formula; symmetry; system; functional; remark; highest Γ-point phonon frequency [cm^-1]; lab value
Hf₂ZrIr₆Pt₃; C2/m; ε_biax = +1.5% in the (001) plane; DFT (PBEsol); without LO-TO splitting; 216; -
Cd₂Mg₃S₂Te₃; R3m; ε_biax = +1% in the (0001) plane; DFT (PBEsol); without LO-TO splitting; 299; -
Rb₂CdF₂Cl₂; I4/mmm; at p = 6 GPa; HSE06 hybrid DFT; without LO-TO splitting; 405; -
In₂GaAlP₄; P3m1; at p = 2 GPa; DFT (PBEsol); without LO-TO splitting; 444; -
Ca₅Se₄Te; I4/m; -; DFT (PBEsol); without LO-TO splitting; 237; -
Ca₃Cd₂P₄; C2/m; -; r2SCAN meta-GGA; without LO-TO splitting; 402; -
3R-molybdenum disulfide; R3m; [1-100]–[0001] shear strain: +1.2%; DFT-LDA; without LO-TO splitting; 469; unstrained MoS2 (P63/mmc): highest zone-centre phonon = 470 cm⁻¹ (300 K, infrared reflectivity)
TiZrSn₂Bi₂; P4mm; -; PET-MAD-S 1.6 (machine-learned potential); without LO-TO splitting; 211; -